DFT results

With optB88-vdW, we obtain for cubic diamond (C) a volume of 5.9 Å³ per atom. Measurements on it find a volume of 5.67 Å³/atom (293 K, diffraction).